{"compound": "ordered Ta0.5Nb0.5W0.5Mo0.5", "space_group": "I4/mmm", "method": "HSE06", "D(E) averaged from about 0.2 eV below to about 0.2 eV above E_F [states/eV per atom]": 0.589}
{"compound": "KI2", "space_group": "C2/m", "method": "RS-DDH", "calculated electronic band gap [eV]": 3.29}
{"compound": "ordered Ca4Sn0.5Ge0.5P", "space_group": "I4/mmm", "method": "AM05", "D(E) averaged from about 0.4 eV below to about 0.4 eV above E_F [states/eV per atom]": 0.392}
{"compound": "Cu3IrMg6Rh2", "space_group": "C2/m", "method": "rMS-RPBEl", "D(E) averaged from about 0.4 eV below to about 0.4 eV above E_F [states/eV per atom]": 0.335}
{"compound": "ordered Sn0.125Si0.875", "space_group": "Amm2", "system": "+2.25% uniaxial strain along [001]", "method": "PBEsol", "calculated electronic band gap [eV]": 0.00}
{"compound": "MnCu2Sb", "space_group": "Fm-3m", "method": "PBEsol", "net magnetization [Bohr magnetons per atom]": 0.95}
{"compound": "SeSn3Te2", "space_group": "P-3m1", "method": "RPA@r²SCAN", "remark": "doubtful: it includes the strain energy of another functional's geometry", "formation enthalpy [eV atom⁻¹]": -0.30}
{"compound": "CoIr3Nb2", "space_group": "C2/m", "method": "PBEsol", "ρ [g cm⁻³]": 15.32, "average nearest-neighbor distance [Å]": 2.585, "mean nearest-neighbour (NN) distance of cobalt for a coordination number of 6 [Å]": 2.453, "mean nearest-neighbour (NN) distance of iridium for a coordination number of 6 [Å]": 2.526}
{"compound": "AgAlZr6", "space_group": "P4/mmm", "system": "on the lattice of MgZr6Al", "method": "HSE06", "D(E) averaged from about 0.2 eV below to about 0.2 eV above E_F [states/eV per atom]": 0.865}
{"compound": "Nb2NiRu", "space_group": "P4/mmm", "method": "PET-OMat-S (machine-learned potential)", "mean atomic volume [A^3/atom]": 15.2}
{"compound": "In2Mg2O5", "space_group": "R3m", "system": "-1.5% uniaxial strain along [0001]", "method": "r2SCAN", "cell length a [Å]": 3.461, "lattice parameter c [Å]": 33.35, "ρ [g cm⁻³]": 5.157, "average nearest-neighbor distance [Å]": 2.011, "minimum distance from Mg to its nearest neighbors [Å]": 1.938, "d_max from Mg to its first coordination shell [Å]": 2.060}
{"compound": "InS", "space_group": "R-3m", "system": "+1.5% shear strain between [11-20] and [0001]", "experiment": "unstrained InS (Pnnm): highest zone-centre phonon 317.6 cm⁻¹ (single crystal, 300 K, Raman scattering)", "method": "SevenNet-0+D3(BJ) (machine-learned potential)", "remark": "without LO-TO splitting", "ω_max(Γ) [cm-1]": 307}